Calculated properties

Na₃AuI₄ (R-3m, no. 166) by PBE+D3(BJ) → E_f -1.20 eV/atom
Pt3PdSi4 (Pm), -0.75% uniaxial strain along [100] by DFT-PBEsol → lattice parameter a 5.517 Å, cell length b 3.593 Å, lattice constant c 5.962 Å, theoretical density 11.30 g/cm^3, mean nearest-neighbour distance 2.420 Å, shortest Pt–neighbor distance in the first coordination shell 2.413 Å
Hf2SSe3 (P3m1) by PBE+D3(BJ) (remark: doubtful) → orientationally averaged electronic relative permittivity ε_r,∞ 12.05, n_∞ (orientational average) 3.471
KCuTiN₂ (P-4m2, no. 115), +1% equibiaxial strain in (001) by PET-OMAD-S (machine-learned potential) → V/N 15.7 Å^3/atom
ordered Mg₀.₅Zn₀.₅O (P-4m2, no. 115), +1% equibiaxial strain in (001) by PET-MAD-S 1.6 (machine-learned potential) → strain-induced change in total energy 0.711 meV per atom, direction-averaged in-plane stress σ_ip (positive for tension) 0.926 GPa
GeSn₅O₆ (Cm, no. 8), in the CdSn₅O₆ lattice by DFT-PBE → m_h* (harmonic average over directions) 1.242 m0
K₂GaBO₄ (F-43m, no. 216) by HSE06@PBE → computed lowest direct bandgap 5.253 eV
ordered In₀.₂₅Al₀.₇₅N (Cm, no. 8), uniaxial strain ∥ [010]: -1.5% by DFT-PBEsol → average electron effective mass 0.24 m0
Co₃Te₄ (Fd-3m, no. 227) by DFT-r2SCAN (remark: doubtful: it includes the strain energy of another functional's geometry) → E_f -0.10 eV/atom
HgBr₂ (P4₂/nmc, no. 137), -2% equibiaxial strain in (001) by rev-vdW-DF2 → V/N 32.9 Å^3/atom [measured: unstrained HgBr2 (Cmc21): volume 32.73 Å³/atom (diffraction)]
MnBi2Te4, sheet, +6% biaxial strain in its plane by rSCAN → E_vac − E_VBM 5.34 eV
wurtzite MgO (P6₃mc, no. 186), sheared by +1.8% between the [1-100] and [0001] axes by DFT-PBE → m_h* (harmonic average over directions) 1.019 m0, strain-induced change in total energy 0.720 meV per atom, τ 1.055 GPa
ordered Zr₀.₅Ti₀.₅PdSn (P-4m2, no. 115), external pressure of 4 GPa by PET-MAD-S 1.6 (machine-learned potential) (remark: without LO-TO splitting) → highest Γ-point phonon frequency 237 1/cm
Ga3P2As (Imm2) by GFN1-xTB (tight binding) → Debye temperature Θ_D from the average sound velocity 343.5 K
BaZrO₂Cl₂ (P4mm, no. 99), external pressure of 8 GPa by PET-OMat-S (machine-learned potential) → V/N 17.1 Å^3/atom
Co₃Zn₂ (R-3m, no. 166), magnetic ordering: ferromagnetic by DFT-PBE → lattice parameter a 2.578 Å, lattice constant c 31.26 Å, theoretical density 8.517 g/cm^3, mean nearest-neighbour distance 2.511 Å